MgZn5O6 (space group P3m1), neutral O vacancy (site 1 of 6), 36-atom cell by r2SCAN → theoretical widest band gap in the vicinity of the Fermi level 1.476 eV, theoretical electronic gap between occupied and empty levels 1.476 eV
monoclinic Li$_{4}$ZrPbO$_{6}$ (lithium zirconium lead oxide) (space group C2, no. 5) by AM05 → cell volume per atom 10 Å3/atom
ThCr2Si2-type SrCo$_{2}$P$_{2}$(101) surface, 3.5 Å film by PBEsol → vacuum work function 4.6 eV
rhombohedral InGaZnO$_{4}$ (indium gallium zinc oxide) (space group R3m, no. 160), substitutional Cd on the Ga site, 1 in 4 by optB88-vdW → theoretical widest band gap in the vicinity of the Fermi level 1.178 eV, theoretical electronic gap between occupied and empty levels 0.000 eV; vs measured: undoped InGaZnO4 (phase not stated): band gap = 3.4 eV
monoclinic Ge1 O12 Si4 Sn1 (space group C2, no. 5) by rigid-ion Morse (force field) → cell volume per atom 14 Å3/atom
ordered SiAs$_{0.5}$P$_{0.5}$, neutral As-on-P antisite (site 1 of 3) in a sheet, 36-atom cell by HSE03 (remark: doubtful) → electron affinity (EA) 3.6 eV
AlNbO4 (space group Cmmm), (010) surface, 9.9 Å film by PBE → electron affinity (EA) 5.6 eV
tetragonal As1 Rb1 Se2 Sr3 (space group P4/mmm, no. 123), substitutional Sn on the As site, 1 in 4 by MACE-MPA-0 (machine-learned potential) → energy of substitution 1.6 eV
monoclinic ordered Si$_{2.5}$Ge$_{0.5}$N$_{4}$ (space group Pm, no. 6), substitutional O on the N site (site 5 of 8), 1 in 16 by r2SCAN → unit-cell parameter a 7.675 Å, unit-cell parameter b 2.952 Å, unit cell dimension c 7.709 Å, doped-site bond distance d$_{avg}$, averaged over the 3 nearest neighbours 1.803 Å, volumetric strain based on volume per atom 1.175 %
rhombohedral ordered Mg$_{0.5}$Zn$_{0.5}$O(11$\bar{2}$0) surface (space group R$\bar{3}$m, no. 166), 6.1 Å film by PBE → E$_{vac}$ − E$_{VBM}$ 5.0 eV
trigonal C2 Ge1 Pb1 (space group P3m1, no. 156), neutral Ge vacancy (site 2 of 2), 32-atom cell, from the pure elements by MACE-MPA-0 (machine-learned potential) → ΔE$_{f}$ 3.3 eV
monoclinic ordered Ga$_{0.75}$Al$_{0.25}$As(010) surface (space group Cm, no. 8), 7.9 Å film by LDA → surface formation energy 0.7 J/m²
GeSb2Te4 (space group R3m), sheet, 1 layer by optB88-vdW (remark: doubtful) → E$_{vac}$ − E$_{VBM}$ 5.4 eV
hexagonal InS (indium sulfide) (space group P$\bar{6}$m2, no. 187), atomically thin sheet, 2 layers by PBE+D3(BJ) → mean NN distance 2.530 Å, height difference Δz between the highest and lowest atoms 13.23 Å, mean interlayer d-spacing 8.055 Å
D03 Mg$_{3}$La by PBEsol → unit-cell parameter a 7.426 Å; vs measured: a = 7.468 Å (cubic BiF3-type, single crystal, powder X-ray diffraction)
trigonal GaY$_{2}$N$_{3}$ (gallium yttrium nitride) (space group P3m1, no. 156) by HSE06@PBE → theoretical widest band gap in the vicinity of the Fermi level 1.950 eV, theoretical electronic gap between occupied and empty levels 1.950 eV
orthorhombic ZnGeN2 (space group Pna21) by LDA → unit-cell parameter a 5.402 Å, unit-cell parameter b 6.340 Å, unit cell dimension c 5.143 Å, crystal density 6.260 g/cm3, mean NN distance 1.888 Å, smallest interatomic separation 1.853 Å; vs measured: a = 5.467, b = 6.446, c = 5.191 Å (powder XRD, on the paper's own axes)
rhombohedral ScAlO$_{3}$ (scandium aluminum oxide) (space group R3c, no. 161), (11$\bar{2}$0) face, 10.1 Å film by PBE → electron affinity (EA) 2.5 eV
FeOCl-type TiNBr, neutral Br vacancy, 24-atom cell by PBE+D3(BJ) → theoretical widest band gap in the vicinity of the Fermi level 0.597 eV, theoretical electronic gap between occupied and empty levels 0.000 eV
tetragonal Mg2 N4 Si1 Sn1 (space group I$\bar{4}$, no. 82), neutral Sn interstitial, 32-atom cell by PBEsol → theoretical widest band gap in the vicinity of the Fermi level 0.397 eV, theoretical electronic gap between occupied and empty levels 0.374 eV
LuBi, (001) film, about 12 Å thick, with P for the outermost Bi by PBE → vacuum work function 3.6 eV
orthorhombic intermetallic W$_{2}$Mo(001) surface (space group Fmmm, no. 69), 13.5 Å film by MACE-MPA-0 (machine-learned potential) → surface formation energy 3.2 J/m²
1T-FeCl2 (space group P-3m1), sheet, 1 layer by PW91 → net spin moment 1.3 Bohr magnetons per atom
trigonal intermetallic NiCu$_{2}$Al (space group P3m1, no. 156) by PBE → θ$_{D}$^el 397.2 K
tetragonal intermetallic Ti$_{2}$TaNbRu$_{4}$ (space group P4/mmm, no. 123), substitutional Bi on the Ta site, 1 in 4 by PBEsol (remark: doubtful) → near-Fermi-level density of states (DOS, window half-width ≈ 0.4 eV) 0.773 states/eV per atom
monoclinic Pt1 S2 Se2 Zr1 (space group Pm, no. 6), atomically thin sheet, 2 layers by PBE0@PBE (remark: doubtful) → E$_{vac}$ − E$_{VBM}$ 6.3 eV
beta-CuI(10$\bar{1}$0) surface (space group P6$_{3}$mc, no. 186), 7.3 Å film by PBEsol → electron affinity (EA) 3.1 eV; vs measured: CuI (F-43m): electron affinity = 3 eV
ordered GeTe$_{0.5}$Se$_{0.5}$, atomically thin sheet by LDA → E$_{vac}$ − E$_{VBM}$ 4.3 eV
monoclinic PdNiSi$_{2}$ (palladium nickel silicide) (space group P2$_{1}$, no. 4) by PBE → smallest interatomic separation 2.420 Å
trigonal intermetallic TaNb$_{2}$Ru$_{9}$(0001) surface (space group P$\bar{3}$m1, no. 164), 13.3 Å film by PBEsol → vacuum work function 4.8 eV
orthorhombic CoNiSi$_{4}$ (cobalt nickel silicide) (space group Pmmn, no. 59) by PBEsol → unit-cell parameter a 3.762 Å, unit-cell parameter b 5.338 Å, unit cell dimension c 7.555 Å
monoclinic CoPt$_{2}$NiSi$_{4}$ (cobalt platinum nickel silicide) (space group Pm, no. 6), substitutional Al on the Ni site, 1 in 4 by r2SCAN → energy of substitution 1.9 eV